Simulation summary

monoclinic Al<sub>2</sub>BP<sub>3</sub> (Cm, no. 8), neutral boron vacancy (V<sub>B</sub>) (site 2 of 2), periodic cell with 72 atoms; DD-r2SCANH (remark: doubtful); total spin magnetic moment of the cell: 3 μ_B
MgHf4Zn5 (P4/mmm), (110) surface, 9.1 Å film; DFT-r2SCAN; mean density of states in a window of roughly ±0.2 eV centred on E<sub>F</sub>: 0.701 states/eV per atom
tetragonal Pt<sub>3</sub>Sc<sub>2</sub>Ca (P4/mmm, no. 123), cobalt substituting for platinum (Co<sub>Pt</sub>) (14-fold site), site fraction 1/12; DFT (LDA); mean density of states in a window of roughly ±0.4 eV centred on E<sub>F</sub>: 0.532 states/eV per atom
orthorhombic ZnCdO<sub>2</sub> (010) (Pna2<sub>1</sub>, no. 33), 10.3 Å thick; r2SCAN+D3(BJ)-ATM; calculated VBM–CBM gap: 1.02 eV
Ta3WS6Te2 (P1), neutral S vacancy (site 5 of 6), 24-atom cell; rVV10; average outward displacement of the defect's nearest neighbors: 0.088 Å; largest atomic shift in the host crystal: 0.329 Å
Nb2MoWSe8 (Pmm2); HSE06+D3(BJ); formation energy: -0.82 eV per atom
orthorhombic Sc<sub>2</sub>PSbO<sub>8</sub> (Cmmm, no. 65); DFT-HSE06; volume: 10.6 A^3/atom
monoclinic BiSn<sub>3</sub>In (100) (P2<sub>1</sub>/m, no. 11), 7.7 Å thick; DFT-HSE06 (remark: doubtful: it includes the strain energy of another functional's geometry); surface energy σ: 0.31 J/m²
monoclinic WTa<sub>3</sub>N<sub>4</sub> (C2, no. 5); r2SCAN+SOC; mean density of states in a window of roughly ±0.4 eV centred on E<sub>F</sub>: 0.315 states/eV per atom; mixing energy relative to WN and TaN in the I41md structure: 2.828 meV per atom
monoclinic TlRbS<sub>5</sub> (Cm, no. 8), chlorine substituting for sulfur (Cl<sub>S</sub>) (site 3 of 3), site fraction 1/20; DFT-PBEsol; total spin magnetic moment of the cell: 1 μ_B; maximum local spin moment: 0.161 μ_B
monoclinic SnCaSr<sub>2</sub>Te<sub>4</sub> (P2/m, no. 10), neutral strontium vacancy (V<sub>Sr</sub>) (site 1 of 2), 32 atoms per supercell, pure elements as reference; DFT-HSE06 (remark: doubtful: it includes the strain energy of another functional's geometry); formation energy: 4.85 eV
CaO4Cl2, neutral Cl vacancy in a sheet, 28-atom cell; HISS (remark: doubtful); calculated widest band gap in the vicinity of the Fermi level: 4.007 eV
ZrTi5C6 (C2/m), N substituting for C (site 1 of 2), 1 in 18; DFT-HSE06; mean density of states in a window of roughly ±0.4 eV centred on E<sub>F</sub>: 0.108 states/eV per atom
SiTe (R-3m); rVV10 (remark: doubtful); mean density of states in a window of roughly ±0.4 eV centred on E<sub>F</sub>: 0.278 states/eV per atom
CdVO3 (Pnma); DFT-r2SCAN; volume: 13.4 A^3/atom [lab value: volume 13.39 Å³/atom (diffraction)]
MgHf4N5 (I4/m); PET-OMat-S (machine-learned potential); bulk elastic modulus: 238 GPa
monoclinic GaCdCuS<sub>3</sub> (010) (Cm, no. 8), 3.8 Å thick; DFT-HSE06; mean NN distance: 2.253 Å; vertical distance between the film's topmost and bottommost nuclei: 2.688 Å; shortest nearest-neighbor distance: 2.193 Å
tetragonal Ag<sub>8</sub>Rh (I4/mmm, no. 139); DFT-r2SCAN; mean density of states in a window of roughly ±0.4 eV centred on E<sub>F</sub>: 0.402 states/eV per atom
tetragonal AlFe<sub>2</sub>Ti (P4/mmm, no. 123), cadmium substituting for aluminum (Cd<sub>Al</sub>), 25% Cd-doped; AM05 (remark: doubtful: the average over energy may be far from the value at the Fermi level itself, and can even change the other way); spin polarization near the Fermi level: -49.14 %
tetragonal Co<sub>2</sub>Zr<sub>3</sub>Mg (P4/mmm, no. 123); PET-OMat-S (machine-learned potential); G<sub>VRH</sub>: 25.67 GPa; modulus of elasticity (Hill average): 69.95 GPa; elastic stiffness coefficient c<sub>11</sub>: 131.6 GPa; elastic stiffness coefficient c<sub>12</sub>: 82.49 GPa; elastic stiffness coefficient c<sub>13</sub>: 65.14 GPa; elastic stiffness coefficient c<sub>33</sub>: 95.24 GPa
monoclinic RuLa<sub>2</sub>LiO<sub>6</sub> (C2/m, no. 12), manganese substituting for ruthenium (Mn<sub>Ru</sub>), site fraction 1/4; DFT-PBEsol (remark: not the ground state); total spin magnetic moment of the cell: 11 μ_B; maximum local spin moment: 2.425 μ_B
monoclinic WMo<sub>5</sub>TaNb<sub>2</sub> (Cm, no. 8); DFT-r2SCAN; density: 11.63 g/cm³; mean NN distance: 2.745 Å; cell length b: 4.505 Å; unit-cell parameter c: 5.312 Å; lattice parameter β (conventional cell): 111.0 deg; mean interatomic distance between tungsten and its 8 nearest neighbouring atoms: 2.767 Å
Cd2MnHgTe4 (Pmm2); PBEsol+DMFT; maximum long-time d-shell magnetic moment in the paramagnetic phase: 4.812 μ_B; largest instantaneous d-shell moment m<sub>inst</sub>: 4.833 μ_B
tetragonal NbRuO<sub>4</sub> (P-42<sub>1</sub>m, no. 113); MACE-MPA-0 (machine-learned potential) (remark: without LO-TO splitting); highest optical phonon frequency at Γ: 726 1/cm